{"compound": "Co3 Ga2 Y1", "space_group": "P6/mmm, no. 191", "system": "La incorporated on the Y sublattice (6-fold site), 1 in 6", "method": "HSE06", "mean density of states in a window of roughly ±0.4 eV centred on EF [states/eV per atom]": 0.314, "spin polarization near the Fermi level [%]": -8.61, "total spin magnetic moment of the cell [μB]": 26.56, "maximum atom-resolved spin moment [μB]": 2.058}
{"compound": "ScMnFe4", "space_group": "F-43m", "system": "Al substituting for Fe, 1 in 16", "method": "HSE12s", "remark": "doubtful: the run may have ended in a false, metastable or unconverged electronic or spin state", "mean density of states in a window of roughly ±0.4 eV centred on EF [states/eV per atom]": 0.527, "spin polarization near the Fermi level [%]": -36.37, "total spin magnetic moment of the cell [μB]": 61.71, "maximum atom-resolved spin moment [μB]": 4.529}
{"compound": "Ba1 In1 Sr2", "space_group": "P4mm, no. 99", "method": "LDA", "mean density of states in a window of roughly ±0.4 eV centred on EF [states/eV per atom]": 1.014}
{"compound": "Al3 Pt2", "space_group": "P-3m1, no. 164", "system": "Ga incorporated on the Pt sublattice, 1 in 18", "method": "OFR2", "mean density of states in a window of roughly ±0.4 eV centred on EF [states/eV per atom]": 0.164}
{"compound": "Au1 Ba2 Pd4 Sn3", "space_group": "P-4m2, no. 115", "method": "r²SCAN+SOC", "mean density of states in a window of roughly ±0.4 eV centred on EF [states/eV per atom]": 0.512}
{"compound": "Al2 C2 Hf1 V3", "space_group": "P3m1, no. 156", "system": "Mo incorporated on the vanadium sublattice (site 3 of 3), 1 in 12", "method": "r2SCAN", "mean density of states in a window of roughly ±0.4 eV centred on EF [states/eV per atom]": 0.487}
{"compound": "L12 Fe3Pt", "system": "Ni incorporated on the Pt sublattice, 1 in 8", "method": "PBEsol", "mean density of states in a window of roughly ±0.4 eV centred on EF [states/eV per atom]": 1.250, "spin polarization near the Fermi level [%]": -26.21, "total spin magnetic moment of the cell [μB]": 64.97, "maximum atom-resolved spin moment [μB]": 2.626}
{"compound": "Fe4 Hf7 Ta4 Ti1", "space_group": "C2/m, no. 12", "method": "r2SCAN", "mean density of states in a window of roughly ±0.4 eV centred on EF [states/eV per atom]": 0.941, "spin polarization near the Fermi level [%]": -3.90, "maximum atom-resolved spin moment [μB]": 1.491, "mixing enthalpy with respect to I4/mmm Ti2TaFe and I4/mmm Hf2TaFe [meV/atom]": 9.236}
{"compound": "Al3 Co2 Ti3", "space_group": "P-62m, no. 189", "system": "neutral Ti on the Co site, 24-atom cell", "method": "r2SCAN", "mean density of states in a window of roughly ±0.4 eV centred on EF [states/eV per atom]": 0.739}
{"compound": "Al5 Ba3", "space_group": "P63/mmc, no. 194", "method": "r²SCAN+D3(BJ)", "mean density of states in a window of roughly ±0.4 eV centred on EF [states/eV per atom]": 0.424}
{"compound": "P1 V3", "space_group": "Pm-3n, no. 223", "method": "HSE06", "mean density of states in a window of roughly ±0.4 eV centred on EF [states/eV per atom]": 0.416}
{"compound": "C2 Ge1 Si2 Sn1", "space_group": "Pmm2, no. 25", "method": "SCAN", "mean density of states in a window of roughly ±0.4 eV centred on EF [states/eV per atom]": 0.153}
{"compound": "Bi2 Hf4 P1 Sb1", "space_group": "P-3m1, no. 164", "system": "Ga incorporated on the Sb sublattice, 1 in 4", "method": "SOGGA", "mean density of states in a window of roughly ±0.4 eV centred on EF [states/eV per atom]": 0.415}
{"compound": "B4 Fe3", "space_group": "Immm, no. 71", "method": "r²SCAN+rVV10", "mean density of states in a window of roughly ±0.4 eV centred on EF [states/eV per atom]": 0.419, "spin polarization near the Fermi level [%]": -32.09, "maximum atom-resolved spin moment [μB]": 1.843}
{"compound": "Ga2 La2 Ni3", "space_group": "P21/m, no. 11", "method": "r²SCAN+SOC", "mean density of states in a window of roughly ±0.4 eV centred on EF [states/eV per atom]": 0.654}
{"compound": "Al1 Ba2", "space_group": "P-62m, no. 189", "system": "Sn incorporated on the Al sublattice (3-fold site), 16.7% Sn", "method": "optB88-vdW", "mean density of states in a window of roughly ±0.4 eV centred on EF [states/eV per atom]": 1.083}
{"compound": "Ag1 Au3 Ba2 Ga4", "space_group": "P-4m2, no. 115", "method": "r2SCAN", "mean density of states in a window of roughly ±0.4 eV centred on EF [states/eV per atom]": 0.514}
{"compound": "hcp Ti", "system": "substitutional Ni dopant, 1 in 36", "method": "PBEsol", "mean density of states in a window of roughly ±0.4 eV centred on EF [states/eV per atom]": 1.300}
{"compound": "Bi2Te3-type In2Te3", "method": "LDA", "mean density of states in a window of roughly ±0.4 eV centred on EF [states/eV per atom]": 0.356}
{"compound": "As2 Fe1 Rh1 Sr1", "space_group": "I-4m2, no. 119", "system": "neutral Sr vacancy, 25-atom cell", "method": "HSE06", "mean density of states in a window of roughly ±0.4 eV centred on EF [states/eV per atom]": 0.269}
{"compound": "La1 Sc1 Sn6", "space_group": "P4/mmm, no. 123", "system": "neutral Sc on the Sn site (next to 4 Sc and 8 Sn), 32-atom cell", "method": "PBEsol", "mean density of states in a window of roughly ±0.4 eV centred on EF [states/eV per atom]": 0.581}
{"compound": "La6GeAs3S2", "space_group": "P-1", "method": "HSE06", "mean density of states in a window of roughly ±0.4 eV centred on EF [states/eV per atom]": 0.205}
{"compound": "Pt1 Rh2 S4", "space_group": "I41/amd, no. 141", "system": "Sb incorporated on the S sublattice, 1 in 16", "method": "r²SCAN+SOC", "mean density of states in a window of roughly ±0.4 eV centred on EF [states/eV per atom]": 0.482}
{"compound": "Co3 Ru3 Ti1 W1", "space_group": "P-4m2, no. 115", "system": "Hf incorporated on the Ti sublattice, 1 in 4", "method": "HISS", "mean density of states in a window of roughly ±0.4 eV centred on EF [states/eV per atom]": 0.587}
{"compound": "Ag1 Hf2 Ta1", "space_group": "Ama2, no. 40", "method": "r2SCAN", "mean density of states in a window of roughly ±0.4 eV centred on EF [states/eV per atom]": 0.725}
{"compound": "Al4Zr2C5", "space_group": "R-3m", "system": "Pt substituting for Al (site 2 of 2), 25% Pt", "method": "HSE12s", "mean density of states in a window of roughly ±0.4 eV centred on EF [states/eV per atom]": 0.104}
{"compound": "AlB2-type MoB2", "method": "AM05", "mean density of states in a window of roughly ±0.4 eV centred on EF [states/eV per atom]": 0.485}
{"compound": "Sc4RuCu2Zn", "space_group": "R-3m", "method": "LDA", "mean density of states in a window of roughly ±0.4 eV centred on EF [states/eV per atom]": 0.714}
{"compound": "Ga4 Mn1", "space_group": "Im-3m, no. 229", "method": "r2SCAN", "mean density of states in a window of roughly ±0.4 eV centred on EF [states/eV per atom]": 0.241, "maximum atom-resolved spin moment [μB]": 1.947, "measured": "ordered moment 0.8 μB (for Mn, at 1.5 K, by neutron powder diffraction, on a polycrystal)"}
{"compound": "In1 Sb2 Ti6", "space_group": "P-62m, no. 189", "system": "Bi incorporated on the Sb sublattice, 25% Bi", "method": "optB88-vdW", "mean density of states in a window of roughly ±0.4 eV centred on EF [states/eV per atom]": 0.852}
{"compound": "Sr2Cu3O5", "space_group": "Cmmm", "system": "As substituting for Cu (site 1 of 2), 1 in 12", "method": "LDA", "mean density of states in a window of roughly ±0.4 eV centred on EF [states/eV per atom]": 0.238}
{"compound": "Co2 Cu5 Pt1", "space_group": "Cmmm, no. 65", "method": "HSE06", "mean density of states in a window of roughly ±0.4 eV centred on EF [states/eV per atom]": 0.246, "spin polarization near the Fermi level [%]": -13.04, "maximum atom-resolved spin moment [μB]": 2.431}